According to r²SCAN, LiZnSeCl (R3m) has an average volume per atom of 22.2 A^3/atom.
At the MACE-MPA-0 (machine-learned potential) level, scandium zirconium gallium nitride (Sc2ZrGaN) (P4/mmm) (remark: without LO-TO splitting) shows an ω_max(Γ) of 423 cm-1.
According to PET-OMAD-S (machine-learned potential), the Au-Zn compound AuZn (P-6m2) (remark: without LO-TO splitting) has an ω_max(Γ) of 164 cm-1.
At the GGA-PBEsol level, merenskyite (PdTe2) shows a DOS within ~0.2 eV of E_F of 0.486 states/eV per atom and an avg. Fermi velocity v_F of 6.676 10⁵ m/s.
At the r²SCAN level, hafnium tin oxide (HfSnO4) (Cmmm) (biaxially strained by -0.5% in the (001) plane) shows a largest O–ligand distance in the first coordination shell of 2.078 angstrom and an out-of-plane strain normal to (001) of 0.328 %.
According to GGA-PBEsol, TlSiP (R3m) has an elastic tensor component C44 of 29.48 GPa, a Voigt-Reuss-Hill Poisson ratio ν_VRH of 0.271, a polycrystalline longitudinal elastic wave velocity v_l of 4.273 km s⁻¹, a polycrystalline shear wave velocity of 2.396 km s⁻¹ and a Debye temperature from elastic constants of 273.9 K.
At the r²SCAN level, potassium gold selenide (KAuSe2) (P4/mbm) shows an average volume per atom of 27.9 A^3/atom. In the lab, KAuSe2 (P4/mbm) shows a volume of 27.16 Å³/atom (diffraction).
According to BEEF-vdW, lithium silver selenide (LiAgSe) (P6_3/mmc) has an average volume per atom of 20.3 A^3/atom.
At the HSE12 level, zirconium indium nitride (Zr2InN) (P6_3/mmc) shows a calculated bandgap of 0.00 eV.
According to r²SCAN+D3(BJ), BiSb3P4Te4 (P1) has a calculated bandgap of 0.46 eV.
At the r²SCAN level, K2NaTiOF5 (I4mm) shows a lattice parameter along the a axis of 5.855 angstrom, a c lattice constant of 8.356 angstrom, a density of 3.015 g/cm3, an average distance from each atom to its closest neighbor of 2.117 angstrom and a mean K–neighbor distance (12 nearest neighbors) of 2.942 angstrom.
According to MACE-MPA-0 (machine-learned potential), Ta2Mo2CN3 (Pmm2) has a K_0 of 384 GPa.
According to GGA-PBEsol, the V-Nb-Ni compound V2NbNi (P4/mmm) has a Debye temperature from elastic constants of 323.0 K.
At the GGA-PBEsol level, In2Al3As3Sb2 (Imm2) shows a K_0 of 58 GPa.
At the rVV10 level, radium indium bromide (RaIn2Br6) (R3) (remark: without LO-TO splitting) shows an ω_max(Γ) of 209 cm-1.
At the DFT-LDA level, Cs2Li4LaAcAs4 (C2/m) shows an electron effective mass of 0.24 mₑ.